First-principles data

yttrium nickel oxide (Y₂Ni₂O₇) [Fd-3m]; HSE06; computed minimum direct energy gap: 1.82 eV
rhombohedral perovskite PrAlO₃; HSE06 (remark: 4f levels left out); computed minimum direct energy gap: 5.51 eV
Na5Nd4Cu(BO3)6 [Cm]; HSE06 (remark: 4f levels left out); computed minimum direct energy gap: 4.66 eV
Si₃SbAs₂ [C2/m]; HSE06; computed minimum direct energy gap: 1.50 eV; computed fundamental gap including spin–orbit effects: 1.40 eV
NaZn5S5I [Pca21]; HSE06; computed minimum direct energy gap: 3.57 eV
wurtzite MgTe; HSE06; computed minimum direct energy gap: 3.30 eV; computed fundamental gap including spin–orbit effects: 3.02 eV; density: 3.73 g/cm³; decomposition energy ΔEd (compound minus competing phases): -506 meV atom⁻¹ [measured: band gap = 3.49 eV (β, wurtzite, direct), density = 3.85 g/cm³ (wurtzite)]
indium tungsten selenide (In₆W₄Se₁₇) [P3]; HSE06; computed minimum direct energy gap: 1.44 eV; computed fundamental gap including spin–orbit effects: 1.18 eV
aluminum oxide (Al₂O₃) [R-3]; HSE06; computed minimum direct energy gap: 4.28 eV [measured: Al2O3 (α, R-3c): band gap = 8.8 eV (300 K)]
Sr₃SiO [P6₃/m]; HSE06; computed minimum direct energy gap: 1.55 eV; computed fundamental gap including spin–orbit effects: 1.54 eV; density: 3.92 g/cm³; decomposition energy ΔEd (compound minus competing phases): 49 meV atom⁻¹ [measured: Sr3SiO (Pnma): band gap = 0.84 eV (powder, diffuse reflectance), optical gap = 0.84 eV (from a Tauc plot for a direct gap, at room temperature, by diffuse reflectance, on a pressed powder)]
CaUO4 [R-3m]; HSE06; computed minimum direct energy gap: 4.13 eV
SiN [Pnnm]; HSE06; computed minimum direct energy gap: 3.33 eV
Sr₅O(PO₄)₃ [P6₃/m]; HSE06; computed minimum direct energy gap: 3.36 eV